First-principles data

Within LDA, FeAlSn intermetallic (I4mm) (+2.25% biaxial strain in the (001) plane) is found to have an orbital moment of the most magnetic element of 0.054 μB, an energy relative to the unstrained cell of 6.287 meV/atom and a mean in-plane stress, positive in tension of 3.248 GPa. Zr2AlB (R-3m) was studied in MACE-MPA-0 (machine-learned potential), where its shear modulus (Hill average) equals 44.32 GPa, its Young's modulus (Hill average) equals 117.0 GPa, its elastic constant C11 equals 182.0 GPa, its elastic constant C12 equals 77.16 GPa, its elastic constant C13 equals 78.86 GPa and its elastic constant C33 equals 144.2 GPa. the strontium nickel tin germanide SrNiSn2Ge (I4mm) was studied in PBEsol (remark: without LO-TO splitting), where its highest zone-center phonon equals 253 cm⁻¹. Experiment gives Cr2Se3 (γ) a formation enthalpy of -246.7 kJ/mol (298.15 K, from Gibbs energy at 453 K and calorimetric entropies, electrochemical cell). Cr2Se3 (chromium(III) selenide) (P-31c) was studied in PBEsol, where its formation energy equals -0.5 eV per atom. Ru7Ni3 intermetallic (C2/m) was studied in SevenNet-l3i5 (machine-learned potential), where its shear modulus (Hill average) equals 77.72 GPa, its Young's modulus (Hill average) equals 211.1 GPa, its Poisson's ratio (Hill average) equals 0.358, its longitudinal speed of sound in a polycrystal equals 5.599 km/s, its transverse speed of sound in a polycrystal equals 2.635 km/s and its elastic Debye temperature equals 374.5 K. Experimentally, Cu2CdSiS4 (wurtz-stannite, Pmn21) has a band gap of 2.45 eV (300 K, indirect). Within PBEsol, Cu2CdSiS4 (I-42m) is found to have a computed band gap of 1.0 eV. Within HSE06, B6As5Sb (Pm) (-2% biaxial strain in the (100) plane) is found to have a computed band gap of 1.3 eV. the iron nitride Fe3N2 (I4/mmm) (spins alternating (100) planes) was studied in HSE06, where its magnetic moment equals 0.0 μB per atom. the tungsten molybdenum vanadium carbide WMo3VC5 (Amm2) was studied in LAK (remark: doubtful: it includes the strain energy of another functional's geometry), where its formation energy equals -0.1 eV per atom. When unstrained Ag5SbS4 (Cmc21) is measured, the volume is 21.06 Å³/atom (diffraction). Ag5SbS4 (C2/m) (-1% uniaxial strain along [100]) was studied in SOGGA, where its volume equals 19 Å³ per atom. Within MEAM (force field), Mn2CoNi3 intermetallic (Cmmm) is found to have a volume of 11 Å³ per atom. CsMg4SbAs2 (P4/mmm) was studied in r2SCAN (remark: doubtful), where its electron effective mass equals 0.24 electron masses. CuGeSiP3 (Cc) was studied in PET-MAD-S 1.6 (machine-learned potential), where its shear modulus (Hill average) equals 45.10 GPa, its Young's modulus (Hill average) equals 114.4 GPa, its highest zone-centre vibration of the computed cell equals 464.0 cm⁻¹, its energy relative to the Cm order with 71% unlike pairs equals 1.445 meV/atom, its Poisson's ratio (Hill average) equals 0.268 and its longitudinal speed of sound in a polycrystal equals 6.085 km/s. the yttrium cobalt arsenide YCo2As2 (I4/mmm) was studied in r2SCAN, where its volume equals 16 Å³ per atom. When unstrained Nb3In (Pm-3n) is measured, the volume is 18.64 Å³/atom (diffraction). Within PBEsol, beta-W-type Nb3In (-0.75% uniaxial strain along [110]) is found to have a volume of 18 Å³ per atom. Within HSE06, the lanthanum iridium bismuth oxide LaIrBiO6 (P-31c) (on the lattice of LaIrSbO6) is found to have a largest spin moment on one atom of 0.728 μB. ZrPd2Ga intermetallic (Fm-3m) was studied in MACE-MPA-0 (machine-learned potential), where its formation energy equals -0.7 eV per atom. the indium aluminum oxide InAl11O17 (P63/mmc) (+2% biaxial strain in the (10-10) plane) was studied in r2SCAN, where its computed smallest direct gap equals 4.105 eV. the barium titanium oxide Ba6TiO8 (Fm-3m) was studied in r2SCAN, where its longitudinal speed of sound in a polycrystal equals 5.057 km/s, its transverse speed of sound in a polycrystal equals 2.794 km/s and its elastic Debye temperature equals 340.6 K. CdGeTe2 (P4/mmm) was studied in r2SCAN, where its density of states within about 0.2 eV of the Fermi level equals 0.229 states/eV per atom and its mean Fermi velocity equals 4.336 10⁵ m/s. Within HSE06, the silver gold indium oxide AgAu3In4O8 (R-3m) is found to have a formation energy of -1.0 eV per atom. Y4BSeS2 (Imma) (Imma order with 62% unlike pairs) was studied in PET-MAD-S 1.6 (machine-learned potential), where its volume equals 22 Å³ per atom. When As2O3 (monoclinic, P21/c) is measured, the band gap is 4.0 eV. As2O3 (R3m) was studied in r²SCAN+D3(BJ), where its computed smallest direct gap equals 3.681 eV. Within HSE06, HgZn5Se2Te4 (P3m1) is found to have a computed smallest direct gap of 0.763 eV and a hole mass (harmonic mean over directions) of 0.290 m_e. Sr2PtZn intermetallic (R3m) was studied in optB86b-vdW (remark: doubtful), where its mean Fermi velocity equals 4.350 10⁵ m/s. Within SevenNet-0 (machine-learned potential), monoclinic copper germanium sulfide (Cc) (-1% biaxial strain in the (100) plane) is found to have a volume of 19 Å³ per atom. the strontium vanadium fluoride SrVF6 (R-3m) (no spin) was studied in PBEsol, where its volume equals 13 Å³ per atom. In the lab, unstrained TiO2 (anatase, I41/amd) shows a smallest direct gap of 3.98 eV (experiment quoted from earlier work). ramsdellite titanium dioxide (+2% biaxial strain in the (100) plane, other dimensions held) was studied in WC, where its computed smallest direct gap equals 2.563 eV. La2SmAg intermetallic (I4/mmm) was studied in r2SCAN (remark: not the ground state), where its computed band gap equals 0.0 eV. Within HSE06, Ga2Al2PAs3 (P3m1) (-1% uniaxial strain along [0001]) is found to have a computed smallest direct gap of 1.820 eV, a hole mass (harmonic mean over directions) of 0.242 m_e, an energy relative to the unstrained cell of 1.084 meV/atom and a uniaxial stress, positive in tension of -1.561 GPa. the zirconium titanium telluride Zr3TiTe8 (C2/m) was studied in SCAN+rVV10, where its density of states within about 0.4 eV of the Fermi level equals 0.343 states/eV per atom. Zn5STe4 (R-3m) was studied in HSE06, where its computed band gap equals 0.0 eV.